Simulation summary

## Y2PtGeH in Amm2
DFT (r2SCAN) results
net spin moment: 0.00 μB/atom

## CeNi₄Si in Cmmm, (110) face
RPBE results
RPBE-calculated nitrogen adsorption energy ΔE_N*: -1.40 eV

## Hf6Ru2Pd5Al16 in I4/mmm
DFT (r2SCAN) results
formation energy per atom: -0.74 eV/atom

## ErPdGa₂ in Cmcm, (021) face
DFT (r2SCAN) results
surface energy: 1.47 J m⁻²

## L12 Pt₃Ga in Pm3̄m
DFT (r2SCAN) results
formation energy per atom: -0.46 eV/atom
measured: formation enthalpy -0.428 eV/atom (powder, direct synthesis calorimetry at 1373 K)

## Ag2MgHfO4 in C2/c
the study of doping limits (r²SCAN, against HSE06's band edges) results
p-type pinning energy relative to the VBM: 0.40 eV
n-type Fermi-level limit below EC: 1.56 eV

## Zn₄Ga₇O₄N₇HF in Pm
HSE06+D3 results
atomic volume: 11.1 Å3/atom

## BaScO3 in Pm-3m
DFT (r2SCAN) results
elongation of the Wulff shape: 1
flatness of the Wulff construction: 1
mean surface energy of the equilibrium morphology: 0.81 J m⁻²
5 nm particle formation energy: -2.955 eV/atom
sphericity of the equilibrium crystal shape: 0.96

## Sc₆WN₈ in Fm3̄m
r²SCANh results
atomic volume: 11.8 Å3/atom

## Hf₃Nb₃Mo₃C₈ in P31m
DFT (r2SCAN) results
atomic volume: 11.8 Å3/atom

## InPO₄ in Pmn2₁
DFT (r2SCAN) results
modulus of rigidity: 43 GPa
tensile modulus: 103 GPa

## BaLuYSn₂Se in I4̄m2
r²SCAN+rVV10 results
volumetric mass density: 6.82 g/cm³
energy above the convex hull of competing phases: 80 meV per atom
cohesive energy: 4.73 eV/atom
total DOS at the Fermi energy: 0.53 per eV per atom

## VO₂F·H₂O in Pc
r²SCAN+rVV10 results
theoretical Eg (direct): 2.50 eV

## Rb₂(SH)(SeH) in Pm
hybrid DFT (HSE06) results
formation energy per atom: -0.81 eV/atom

## Hf₇N in P6₃/mmc, (101̄0) face
DFT (r2SCAN) results
work function φ: 3.83 eV

## LuIr₃Ge₂ in Imma
DFT (LDA) results
volumetric mass density: 15.29 g/cm³
energy above the convex hull of competing phases: 124 meV per atom
total DOS at the Fermi energy: 0.18 per eV per atom

## SrCaSc₂Sb₂S₂ in I4/mmm
DFT (r2SCAN) results
volumetric mass density: 4.21 g/cm³
energy above the convex hull of competing phases: 171 meV per atom
cohesive energy: 4.49 eV/atom
total DOS at the Fermi energy: 0.02 per eV per atom

## GdSb₁₇As₆TeS₃₅ in P1
r²SCAN+rVV10 results
formation energy per atom: -0.34 eV/atom

## TaSiAs in Pnma
DFT (r2SCAN) results
volumetric mass density: 9.77 g/cm³
energy above the convex hull of competing phases: 79 meV per atom
cohesive energy: 5.61 eV/atom
total DOS at the Fermi energy: 0.14 per eV per atom

## LiCuP₂N₄ in I4̄
DFT (r2SCAN) results
bulk elastic modulus: 184 GPa

## Pb₂Gd₂O₇ pyrochlore, (111) face
DFT (r2SCAN) results
remark: may be polar
surface energy: 1.05 J m⁻²

## Hf4InN in P2/m
DFT (r2SCAN) results
bulk elastic modulus: 137 GPa

## GeSi₇C₈ in F4̄3m, (110) face
band alignment in G0W0 (on r²SCAN's bands) results
E_vac − E_VBM (G0W0, lowest-energy surface): 7.07 eV
E_vac − E_CBM (G_0W_0): 4.44 eV

## Pr₈RhV₄O₂₀(AsO₄)₃ in I4̄2m
DFT (r2SCAN) results
volumetric mass density: 5.06 g/cm³
energy above the convex hull of competing phases: 38 meV per atom

## CuCrO₄ in P2₁/m, double counting: following, kelvin: 600
r²SCAN+DMFT at 600 K results
proportion of states on the magnetic ions at the poorer edge of the DMFT band gap, defined as 0 if the gap is absent or set by a broad band: 46 %

## Ru₄ZnAl₂Sn in P4/mmm
r²SCAN+rVV10 results
net spin moment: 0.00 μB/atom

## Hf₄ON in P2₁/c, neutral V_{N} center, N-rich
DFT (r2SCAN) results
E_f: 3.74 eV

## NaOH·H2O in P21/c
r²SCAN+rVV10 results
atomic volume: 9.0 Å3/atom

## Zr2O2SeS in P4/nmm
hybrid DFT (HSE06) results
theoretical Eg (direct): 1.36 eV

## Zr₂Ni₃Si in P6₃/mmc
DFT (r2SCAN) results
spin polarization of the current (negative for minority spin): 0.00 %
minimum plasma frequency over all directions: 2.45 eV
max. eigenvalue of the ωp tensor: 2.69 eV
ρλ figure of merit: 17.6 10⁻¹⁶ Ω m²
best-axis ρλ product: 15.5 10⁻¹⁶ Ω m²
worst-axis ρλ product: 24.0 10⁻¹⁶ Ω m²

## Ca₁₂Hf₅GeO₂₄ in P1̄, (231) face
DFT (r2SCAN) results
surface energy: 1.17 J m⁻²

## PtSnI6 in R-3
r²SCAN+rVV10 results
theoretical Eg: 0.23 eV